Calculated properties

- tetragonal zircon VBiO4 in #141: r²SCANh compression modulus 128 GPa; vs expt.: VBiO4 (C2/c): bulk modulus = 150 GPa
- α-BiB3O6 in C2: PBE+D3, Reuss's bound, as under hydrostatic pressure compression modulus 21 GPa; vs expt.: bulk modulus = 38 GPa (high-pressure powder XRD)
- ZnBaF4 in #36: optB86b-vdW, Reuss's bound, as under hydrostatic pressure compression modulus 55 GPa
- θ-Al2Cu in #140: r²SCAN0 compression modulus 115 GPa; vs expt.: bulk modulus = 113.4 GPa (4.2 K, ultrasonic pulse-echo)
- rock salt CaSe in #225: DFT (PBE) compression modulus 48 GPa; vs expt.: bulk modulus = 51 GPa (equation of state)
- C14 Laves phase Cr2Ti: PBE+D3 compression modulus 211 GPa; vs expt.: bulk modulus = 159 GPa (C14)
- Zr2La2O7 in #227: rev-vdW-DF2 compression modulus 163 GPa; vs expt.: bulk modulus = 168 GPa (powder, synchrotron XRD in a diamond anvil cell)
- bcc V: optB86b-vdW compression modulus 191 GPa; vs expt.: bulk modulus = 161.9 GPa (bcc)
- β-K2SO4-type Tl2SeO4: revTPSS (remark: it relaxed far from the starting structure) compression modulus 23 GPa
- BaB6 in #221: AM05 compression modulus 150 GPa
- eta-TiNi3 in P63/mmc: AM05 compression modulus 214 GPa
- MAX-phase Ti2GeC: PET-MAD, Reuss's bound at 300 K, on a structure that the potential relaxed and DFT didn't compression modulus 131 GPa; vs expt.: bulk modulus = 211 GPa (MAX phase)
- K in #229: optB86b-vdW compression modulus 4 GPa; vs expt.: bulk modulus = 3.3 GPa (bcc)
- tetragonal WSi2 in #139: r²SCAN+D4 compression modulus 240 GPa; vs expt.: bulk modulus = 222 GPa
- AlV2C MAX phase: r²SCAN0 compression modulus 208 GPa; vs expt.: bulk modulus = 152 GPa (sound velocities)
- AlO(OH) in Pmn21: BEEF-vdW compression modulus 132 GPa; vs expt.: bulk modulus = 152 GPa (powder, static compression)
- beta-GaLiO2: revPBE compression modulus 79 GPa
- CeNiC2 in Amm2: r²SCAN+rVV10 compression modulus 146 GPa
- spinel ZnGa2O4 in Fd-3m: BEEF-vdW compression modulus 161 GPa; vs expt.: bulk modulus = 233 GPa (spinel)
- AlB2-type CrB2 in #191: HSE06, Reuss's bound, as under hydrostatic pressure compression modulus 232 GPa; vs expt.: bulk modulus = 228 GPa
- titanite-type CaSi2O5: r²SCAN0, Reuss's bound, as under hydrostatic pressure compression modulus 185 GPa; vs expt.: bulk modulus = 178.2 GPa (single crystal, single-crystal X-ray diffraction to 5.9 GPa)
- InLi in #227: PBE0 compression modulus 42 GPa; vs expt.: bulk modulus = 47 GPa
- zircon-type VDyO4: r²SCAN0 compression modulus 152 GPa; vs expt.: bulk modulus = 118 GPa (powder, high-pressure X-ray diffraction in boron nitride)
- dimorphite (As4S3): vdW-DF2 compression modulus 9 GPa; vs expt.: bulk modulus = 17 GPa (dimorphite, isothermal, static compression)